Simulation summary

At the HSE level, MnReGa2Si2 (space group Imma) shows a theoretical bandgap energy of 1.69 eV. At the r²SCAN+SOC level, Ga<sub>5</sub>N<sub>2</sub>As<sub>2</sub>Sb (space group R3m) (remark: doubtful: it includes the strain energy of another functional's geometry) shows a heat of formation of -0.07 eV per atom. At the PET-OMat-S (machine-learned potential) level, MgZnCdSe3 (space group P21) shows a heat of formation of -0.86 eV per atom. According to LDA, Ga<sub>2</sub>S<sub>2</sub>Te (space group Cc) (uniaxial [100] strain of +3%) has an energy difference ΔE with respect to the unstrained lattice of 3.831 meV per atom and a uniaxial normal stress (compression negative) of 1.598 GPa. According to r²SCAN, bromellite (beryllia) (under biaxial strain of -0.75% in the (11-20) plane) has a theoretical bandgap energy of 8.63 eV. In the lab, unstrained BeO (wurtzite, P63mc) shows a band gap of 10.6 eV. At the LDA level, TiMoSi (space group Ima2) shows a density of electronic states g(E) within roughly 0.4 eV on either side of the Fermi level of 0.773 states/eV per atom, a Ti<sub>2</sub>Si–Mo<sub>2</sub>Si mixing energy (I4/mcm endmembers as reference) of -60.19 meV per atom and a highest phonon frequency at q = 0 for the cell used in the calculation of 475.9 cm⁻¹. According to r²SCAN+D3(BJ), Mg<sub>2</sub>ZnN<sub>2</sub> (space group I4/mmm) (pressurized to 12 GPa) has a theoretical direct band gap of 0.586 eV. At the r²SCAN level, PbLaAuSeTe2 (space group Cmcm) shows a V/N of 30.0 Å³ per atom. According to HSE, BaB<sub>2</sub>ZrO<sub>6</sub> (space group R-3) has a V/N of 13.2 Å³ per atom. Experiment gives BaB2ZrO6 (R3c) a volume of 13.07 Å³/atom (diffraction). According to GGA-PBEsol, ordered In<sub>0.5</sub>Al<sub>0.5</sub>N (space group Pmc2<sub>1</sub>) (under biaxial strain of -2.4% in the (010) plane) has an energy difference ΔE with respect to the unstrained lattice of 14.29 meV per atom and a mean in-plane normal stress in the tension-positive convention of -7.503 GPa. At the MACE-MPA-0 (machine-learned potential) level, SrCa<sub>3</sub>Pt<sub>4</sub>Ga<sub>2</sub> (space group C2) shows a G<sub>Hill</sub> of 34.19 GPa, an aggregate Young's modulus Y (VRH) of 88.36 GPa, a highest phonon frequency at q = 0 for the cell used in the calculation of 195.4 cm⁻¹, a Ca<sub>2</sub>Pt<sub>2</sub>Ga–Sr<sub>2</sub>Pt<sub>2</sub>Ga mixing energy (Immm endmembers as reference) of 7.574 meV per atom, a Hill-averaged Poisson ratio of 0.292 and a polycrystalline longitudinal sound velocity of 3.720 km/s. At the r²SCAN level, ditungsten boride (space group I4/mcm) (uniaxial [100] strain of +4.5%) shows a V/N of 12.5 Å³ per atom. When unstrained W2B (I4/mcm) is measured, the volume is 12.26 Å³/atom (diffraction).